crystal  symmetry  case  method  remark  result  measured
orthorhombic TlO4Cl  Pnma  (001) surface, 7.5 Å film  DFT (LDA)  -  E_vac − E_CBM 2.98 eV  -
Hf4TaNb3N8  No. 6  neutral antisite Ta on the Nb sublattice (site 1 of 3), 32-atom simulation cell  DFT-r2SCAN  -  mean outward relaxation of the nearest neighbours around the defect -0.018 Å; largest displacement of a host atom 0.023 Å  -
CuSiAsS(11-20) slab  No. 160  3.8 Å thin film  DFT (LDA)  -  theoretical bandgap 1.28 eV  -
Ca2C3  No. 58  -  PET-MAD-S 1.6 (machine-learned potential)  -  incompressibility 70 GPa  Ca2C3 (monoclinic C2/m): bulk modulus 84 GPa (synchrotron powder XRD on decompression)
TlFeBr3(001) slab  No. 62  7.5 Å thin film  optPBE-vdW  -  maximum spin magnetic moment on a single atom 3.448 Bohr magnetons  -
WMn2Si  No. 65  -  PET-OMat-S (machine-learned potential)  -  V/N 12.2 A^3/atom  -
SnTe5(100) slab  No. 10  5.5 Å thin film  DFT-r2SCAN  -  valence band maximum below the vacuum level 5.71 eV  -
ZnIn2SiO6  No. 148  Si-site Fe, 1 out of 4  SCAN  -  total spin magnetic moment of the cell 2 Bohr magnetons; maximum spin magnetic moment on a single atom 1.705 Bohr magnetons  -
Ba2Nb2O7(110) slab  No. 12  6.2 Å thin film  DFT-HSE06  -  E_vac − E_CBM 1.68 eV  -
ordered Cd0.25Zn0.75Te(11-20) slab  No. 160  10.9 Å thin film  DFT-HSE06  -  theoretical bandgap 2.39 eV  -
hcp Y  P63/mmc  -  DFT-r2SCAN  -  V/N 33.5 A^3/atom  volume 33.18 Å³/atom (diffraction)
LaIrGe(001) slab  No. 198  6.5 Å thin film  DFT-HSE06  doubtful: it includes the strain energy of another functional's geometry  surface energy σ 1.34 J m-2  -
Mg2YIn3  No. 65  -  DFT-r2SCAN  -  a 4.557 Å; cell parameter along the b axis 13.88 Å; lattice parameter c 4.470 Å; mass density 5.661 g cm⁻³; mean nearest-neighbor separation 3.140 Å; minimum interatomic distance 3.111 Å  -
InGa2Te4  No. 121  -  r²SCAN+SOC  doubtful: it includes the strain energy of another functional's geometry  formation energy from the elements -0.32 eV/atom  -
ScRh2Si2(100) slab  No. 139  5.9 Å thin film  r²SCAN+rVV10  doubtful: it includes the strain energy of another functional's geometry  surface energy σ 2.35 J m-2  -
BiSb3O2S4  No. 8  -  GW (G0W0 from r²SCAN)  -  median optical transition energy 4.372 eV  -